Al4Ga2N5P (P3m1), biaxially strained by +2.25% in the (11-20) plane; DFT-r2SCAN; computed band gap E_g 0.0 eV
TiTlAuAg2Se4 (P-42m), with the lattice vectors of Ag2AuTlTiS4; HSE12; computed band gap E_g 2.1 eV
CdAu2I4 (I-42m); WC; computed band gap E_g 0.8 eV
OsScNaH6 (F-43m), with the lattice vectors of NaLaOsH6; DFT-HSE06; computed band gap E_g 3.3 eV
SnSi4C5 (I-4m2); MS2; computed band gap E_g 1.3 eV
Mo3Nb2Hf (Cmmm), with the lattice vectors of TaNb2Mo3; WC; computed band gap E_g 0.0 eV
GaRuMg (Pmmm); DFT-HSE06; computed band gap E_g 0.0 eV
Sc4C2SbP (P-6m2); DFT (LDA); computed band gap E_g 0.0 eV
PNO (I212121), -1% biaxial strain in the (010) plane; DFT-HSE06; computed band gap E_g 6.7 eV
Si7C (Amm2), biaxially strained by -2% in the (010) plane; DFT-HSE06; computed band gap E_g 0.0 eV
CdRb2O2 (Ibam), with the lattice vectors of Rb2ZnO2; r2SCANh; computed band gap E_g 3.1 eV
ZnAu2SiTe4 (I-42m); PBE0; computed band gap E_g 0.9 eV
Al2Cs2As2S (C2/m), at a pressure of 6 GPa; rMS-RPBEl; computed band gap E_g 1.8 eV
MnRb2CsO4 (I-4); DFT-HSE06; computed band gap E_g 3.5 eV
Ga3InP2Sb2 (Amm2), with the lattice vectors of InGa3P2As2; TASK; computed band gap E_g 0.8 eV
HfSn2S5Se (Cm), -1.5% uniaxial strain along [001]; optB86b-vdW; computed band gap E_g 0.5 eV
CdAu2GeS2Se2 (C2); DFT (LDA); computed band gap E_g 1.1 eV
TiZrHfN3 (P3m1); HSEsol; computed band gap E_g 0.0 eV
V2SnSrO8 (P-3m1), biaxially strained by -1.5% in the (11-20) plane; DFT-PBEsol; computed band gap E_g 3.2 eV
MoTa7 (Cmmm), biaxially strained by -1.6% in the (010) plane; rev-vdW-DF2; computed band gap E_g 0.0 eV
IrKSe2 (P-3m1); DFT-HSE06; computed band gap E_g 2.0 eV
tetragonal perovskite potassium niobium oxide, uniaxial [001] strain of +2%, laterally clamped; DFT-HSE06; computed band gap E_g 3.0 eV
Ni2AgMo (Pmm2); DFT-r2SCAN; computed band gap E_g 0.0 eV
Hg4SSeTe2 (Amm2); DFT-HSE06; computed band gap E_g 0.0 eV
Ga5N2P2As (R3m); DFT-HSE06; computed band gap E_g 0.0 eV
LiLaSe2 (P-3m1); B3LYP; computed band gap E_g 3.1 eV
FeIr2Zr (P4/mmm); vdW-DF-cx; computed band gap E_g 0.0 eV
AgCNS (R3m), +0.5% [1-100] uniaxial strain; DFT (LDA); computed band gap E_g 2.0 eV; vs measured: AgCNS (C2/c): band gap 3.4 eV (powder, nanostructure, diffuse reflectance)
Be2HgCdTe4 (P3m1); DFT (LDA); computed band gap E_g 0.5 eV
AlGa4P3As2 (Imm2); r2SCAN0+SOC; computed band gap E_g 2.8 eV
Pt5GaP (P4/mmm), -3% uniaxial strain along [110]; DFT-r2SCAN; computed band gap E_g 0.0 eV
Y2CdSiO6 (R-3), with the lattice vectors of CdLa2SiO6; DFT-PBEsol; computed band gap E_g 3.1 eV